Calculated properties

When TiCu$_3$ [Pm$\bar{3}$m] (with the lattice vectors of TiPd$_3$) is calculated with mBEEF, the net magnetic moment μ is 0.53 μ_B/atom.
We ran DFT (LDA) on ScCrIr6 [P4/mmm] and found that its lowest optical-branch frequency at the BZ center (negative for an imaginary mode) is 83.47 cm⁻¹.
When TiVWCo$_9$ [R3m] (ε$_{biax}$ = -3.6% in the (11$\bar{2}$0) plane) is calculated with DFT-r2SCAN (remark: doubtful), the strain energy per atom is 49.97 meV/atom.
When KRb2Ag3O6 [C2/m] is calculated with BLYP+D3 (remark: doubtful: it includes the strain energy of another functional's geometry), the ΔH$_f$ is -0.86 eV atom⁻¹.
We ran LDA+U+SOC on Ag$_2$CrO$_2$ [P$\bar{3}$m1] (up-up-down spin configuration) (remark: doubtful) and found that its E − E(FM start) is 39.63 meV per Cr atom.
We ran PET-OMat-S (machine-learned potential) on AgInSe2 [Amm2] and found that its cell volume per atom is 29.3 Å³/atom. When AgInSe2 (I-42d) is measured, the volume is 27.27 Å³/atom (diffraction).
We ran SevenNet-l3i5 (machine-learned potential) on Sc$_3$TiSn$_2$N$_2$ [P3m1] (ε$_{biax}$ = -1.6% in the (0001) plane) and found that its strain energy per atom is 5.672 meV/atom and its avg. in-plane stress (+ = tension) is -3.464 GPa.
When ScGeSbSe4 [R3m] (-0.8% biaxial strain in the (0001) plane) is calculated with r2SCAN+rVV10, the cell volume per atom is 24.9 Å³/atom.
When Cs$_3$InF$_6$ [Fm$\bar{3}$m] is calculated with PBE0, the computed electronic band gap is 7.86 eV.
When C$_8$H$_{10}$INO [P$\bar{1}$] is calculated with DD-r2SCANH, the computed electronic band gap is 4.53 eV.
We ran DFT (LDA) on CrPt$_6$In [P4/mmm] (remark: doubtful: it includes the strain energy of another functional's geometry) and found that its ΔH$_f$ is -0.28 eV atom⁻¹.
We ran DFT-HSE06 on Ge$_2$BiSbSe$_6$ [Cm] (with the lattice vectors of Ge$_2$BiSbTe$_6$) and found that its computed electronic band gap is 1.56 eV.
When AgSeO2F [P2_1/m] is calculated with DFT-r2SCAN, the mean bond length between the Ag site and its 7 nearest neighbours is 2.649 angstrom.
When 6H-SiC [P6$_3$mc] (sheared by +0.75% between the [1$\bar{1}$00] and [11$\bar{2}$0] axes) is calculated with B3PW91, the computed electronic band gap is 3.35 eV. Experimentally, unstrained SiC (6H, P63mc) has a band gap of 3.0 eV (298 K).
When Cs6RbKCu4P4 [Cm] is calculated with DFT (LDA), the computed electronic band gap is 0.71 eV.
When V2Ga3 [P-1] is calculated with DFT-r2SCAN, the cell volume per atom is 14.3 Å³/atom.
When B2 PdAl [Pm$\bar{3}$m] ((001) in-plane biaxial strain of +1.6%, no out-of-plane cell relaxation) is calculated with DFT-HSE06, the density of states N(E) averaged over approximately E$_F$ ± 0.2 eV is 0.263 states/eV per atom, the mean Fermi velocity ⟨v$_F$⟩ is 12.69 10⁵ m/s, the strain energy per atom is 8.033 meV/atom and the avg. in-plane stress (+ = tension) is 5.287 GPa.
We ran r2SCAN+rVV10 on HfPtS$_4$ [P$\bar{3}$m1] (with the lattice vectors of TiPtS$_4$) and found that its computed electronic band gap is 0.69 eV.
When Ti$_4$MoGeSi$_2$ [Imm2] is calculated with DFT-HSE06, the density of states N(E) averaged over approximately E$_F$ ± 0.4 eV is 0.452 states/eV per atom.
We ran MEAM (force field) on Fe$_4$CoNi$_{15}$ [P4/mmm] and found that its C$_{44}$ is 111.8 GPa, its ν (Hill average) is 0.285, its v$_L$ (polycrystal) is 6.004 km/s, its transverse wave speed c$_T$ in a polycrystalline solid is 3.292 km/s and its Debye temperature from elastic constants is 488.7 K.
We ran DFT-HSE06 on Cs2NaFeClF5 [I4mm] and found that its unit-cell parameter a is 6.483 angstrom, its lattice constant c is 9.304 angstrom, its volumetric mass density is 4.035 g/cm^3 and its nearest-neighbor distance averaged over all atoms is 2.283 angstrom.
When rhombohedral In$_2$O$_3$ (sheared by +1.5% between the [0001] and [1$\bar{1}$00] axes) is calculated with r2SCAN0, the computed minimum direct energy gap is 3.875 eV. In experiments on unstrained In2O3 (Ia-3), the band gap is 2.6 eV.
When Na$_2$Li$_2$MgZnTe$_4$ [Cm] (uniaxially strained by +2.4% along [010]) is calculated with PBE0, the computed minimum direct energy gap is 2.561 eV.
When SrMgSn$_2$Se$_4$ [Cmmm] (ε$_{biax}$ = +3% in the (100) plane) is calculated with WC, the optical reflectivity at a wavelength of 589 nm is 51.82 %, the refractive index n (λ = 193 nm) is 1.451 and the imaginary refractive index (193 nm) is 1.913.